Computed values

Crystal, Symmetry, Case, Method, Remark, Result, experiment
GaAlNAs, Pmn21, "(100) facet, 8.7 Å film", DFT-r2SCAN, -, nearest-neighbor distance averaged over all atoms 2.024 Å; film thickness (nucleus to nucleus) 8.170 Å; minimum interatomic distance 1.802 Å, -
Ga2AlN2As, P3m1, -, r2SCAN+SOC, -, formation enthalpy -0.49 eV atom⁻¹, -
Ba3Pd7In2, C2/m, "(100) surface, 9.4 Å film", DFT-r2SCAN, -, calculated energy band gap 0.00 eV, -
Zr2Pt2Ga, C2/c, "(100) facet, 17.7 Å film", r2SCAN+SOC, -, density of states within about 0.2 eV of the Fermi energy 0.731 states/eV per atom, -
AsP, P2/m, "2D form, 2 layers", HSE06+D3(BJ), -, calculated energy band gap 1.55 eV, "bulk P0.5As0.5 (alloy, Cmce): band gap = 0.26 eV (absorption edge from polarised infrared reflection)"
ordered SnS0.5Se1.5, Cm, "2D form, 2 layers", r2SCAN+D3(BJ), doubtful, E_vac − E_CBM 5.19 eV, -
K2OsO2Cl4, I4/mmm, "Br_Cl, 1 in 16", DFT-r2SCAN, -, substitution energy E_sub 0.36 eV, -
MgZr2In, I4/mmm, "H_i (q = 0), 32-atom cell", DFT (LDA), -, density of states within about 0.4 eV of the Fermi energy 0.838 states/eV per atom, -
HfTi2SiO8, Cmm2, "(100) facet, 9.6 Å film", DFT-PBEsol, -, VBM depth below vacuum 7.34 eV, -
Mg7Ga4, P-6m2, "Sn substituting for Ga (11-fold site), 1 in 12", DFT-r2SCAN, -, unit cell dimension a 8.937 Å; cell parameter along the c axis 3.231 Å; mean dopant–neighbour distance over the 11 closest atoms 3.018 Å; relative change in volume per atom 1.517 %, -
TaW3S4Se4, Cm, "Sb_Se (site 4 of 4), 1 in 8", SCAN+rVV10, doubtful: it includes the strain energy of another functional's geometry, substitution energy E_sub 2.10 eV, -
BaScAuS3, Cmcm, -, DFT-PBEsol, -, cell volume per atom 21.8 Å3/atom, -
Co3CuAl2, P4mm, "(110) facet, 7.9 Å film", DFT-HSE06, -, work function Φ 4.57 eV, -
Zr3Ru4Ga, R-3m, "Ga_Ru (q = 0) (14-fold site), 32-atom cell", DFT-PBEsol, -, density of states within about 0.4 eV of the Fermi energy 0.346 states/eV per atom, -
CuAl2O4 spinel, -, -, v2-sregTM, -, density of states within about 0.4 eV of the Fermi energy 0.439 states/eV per atom; degree of spin polarisation around EF -90.33 %; maximum site-projected spin moment 0.663 Bohr magnetons, -
Au7AgGa2Sb2, I4/mmm, "V_Au (q = 0) (10-fold site), 24-atom cell, from the pure elements", DFT-PBEsol, -, energy of formation 0.79 eV, -